First-principles data

formula & space group & theory & remark & result & experimental value \\
\hline
uranium copper germanide U3Cu4Ge4 & Immm & r²SCAN & - & net magnetic moment 0.0 μB per atom & net moment 0.464 μB/atom (along a, on a single crystal) \\
Hf2TiRu3 & P4/mmm & r²SCAN & metallic, and in good metals electrons carry most of the heat & bulk over shear modulus 1.98; longitudinal sound speed 5.42 km/s; transverse sound speed 2.98 km/s; mean sound speed 3.32 km/s; Debye temperature 391 K; minimum lattice thermal conductivity 0.99 W/(m K) & - \\
Y3CuGeSe7 & P63 & r²SCAN & - & bulk over shear modulus 2.08; longitudinal sound speed 4.01 km/s; transverse sound speed 2.17 km/s; mean sound speed 2.42 km/s; Debye temperature 252 K; minimum lattice thermal conductivity 0.57 W/(m K) & - \\
scandium gold silicide ScAu4Si2 & Cmmm & r²SCAN & - & interband ε2 (0.5 eV) 63; interband ε2 (0.75 eV) 46; interband ε2 (1 eV) 31; interband ε2 (1.25 eV) 22; interband ε2 (1.5 eV) 19; interband ε2 (2 eV) 17 & - \\
praseodymium iridium germanide Pr3Ir4Ge13 & Pm-3n & r²SCAN & - & mean Bader basin volume (Pr) 18.9 Å³; mean Bader basin volume (Ir) 20.7 Å³; mean Bader basin volume (Ge) 18.4 Å³ & - \\
yttrium selenide Y2Se3 & P21/m & r²SCAN+rVV10 & - & mean Bader basin volume (Y) 15.4 Å³; mean Bader basin volume (Se) 37.8 Å³ & - \\
intermetallic Mg2Pd3Sn2 & R3m & r²SCAN & - & mean Bader basin volume (Mg) 6.0 Å³; mean Bader basin volume (Pd) 23.1 Å³; mean Bader basin volume (Sn) 23.8 Å³ & - \\
cesium strontium cadmium oxide Cs2SrCd2O4 & C2/m & r²SCAN & - & energy above hull 0.0 meV/atom; cohesive energy 3.49 eV/atom; density 5.56 g/cm³ & - \\
sodium silver cadmium bromide Na2AgCdBr6 & P1 & r²SCAN+rVV10 & - & mean electron effective mass 7.90 electron masses & - \\
nickel protactinium tin sulfide NiPaSn2S5 & Cmc21 & r²SCAN+rVV10 & - & mean Bader charge (Ni) 0.50 e; mean Bader charge (Pa) 2.24 e; mean Bader charge (Sn) 1.10 e; mean Bader charge (S) -0.99 e & - \\
Ba4H4ICl3 & P4mm & r²SCAN+rVV10 & - & electrons per atom (filled shells, Cl 3p) 5.8; band centre from the valence band top (filled shells, Cl 3p) -2.54 eV & - \\
MoPO4 & Cmcm & r²SCAN+U & - & mean electron effective mass 1.20 electron masses & - \\
CrNiP & Pnma & r²SCAN & - & net magnetic moment 1.0 μB per atom & saturation moment per atom 0.272 μB (polycrystal, 4.2 K, SQUID magnetometry) \\
molybdenum manganese boride Mo2MnB2 & Immm & r²SCAN & - & log moment slope with log volume 3.00; hydrostatic bulk modulus 259 GPa & - \\
barium scandium uranium oxide Ba4Sc3UO12 & Im-3m & r²SCAN & - & electrons per atom (filled shells, U 5f) 2.5; band centre from the Fermi level (filled shells, U 5f) -2.61 eV; electrons per atom (filled shells, O 2p) 5.0; band centre from the Fermi level (filled shells, O 2p) -1.85 eV & - \\
Cs3VO3Se & P21/m & r²SCAN+rVV10 & - & elastic constant (C44) 13.8 GPa; elastic constant (C55) 13.0 GPa; elastic constant (C66) 14.0 GPa; elastic constant (C15) 2.6 GPa; elastic constant (C25) 2.5 GPa; elastic constant (C35) -0.9 GPa & - \\
Ba3TiNb4O15 & Pc & r²SCAN & - & formation energy -3.2 eV per atom & - \\
Ta14NbMo & Cmmm & r²SCAN & - & elastic constant (C44) 63.0 GPa; elastic constant (C55) 70.0 GPa; elastic constant (C66) 65.6 GPa & - \\
γ-TiAl & P4/mmm & r²SCAN & - & reflectance (450 nm) 50 %; reflectance (550 nm) 50 %; reflectance (633 nm) 51 %; reflectance (650 nm) 52 % & - \\
intermetallic La6Pd5Pt & Immm & r²SCAN & - & reflectance (450 nm) 48 %; reflectance (550 nm) 53 %; reflectance (633 nm) 48 %; reflectance (650 nm) 48 % & - \\
intermetallic La3Ru2Cu4 & C2/m & r²SCAN & - & absorption of a small sphere in water (400 to 700 nm) 13 μm²/μm³; absorption of a small sphere in water (700 to 1350 nm) 3.9 μm²/μm³ & - \\
intermetallic YMgPdAu & F-43m & r²SCAN & - & volume 20 Å³ per atom & - \\
magnesium iridium oxide MgIrO4 & Pnc2 & r²SCAN & - & mean Bader charge (Mg) 1.77 e; mean Bader charge (Ir) 2.26 e; mean Bader charge (O) -1.01 e & - \\
intermetallic Ti3Mo2Pd & P4/mmm & r²SCAN & metallic, and in good metals electrons carry most of the heat & electronic thermal conductivity by Wiedemann Franz at 300 K 18 W/(m K); bulk over shear modulus 5.63; longitudinal sound speed 5.27 km/s; transverse sound speed 2.00 km/s; mean sound speed 2.27 km/s; Debye temperature 270 K; minimum lattice thermal conductivity 0.82 W/(m K) & - \\